Computed values

1. CuAl (space group P$\bar{6}$m2), +2.4% isotropic strain within the (0001) plane: vdW-DF2 volume 15.0 Å³ per atom [experiment: unstrained CuAl (C2/m): volume = 14.03 Å³/atom (diffraction)]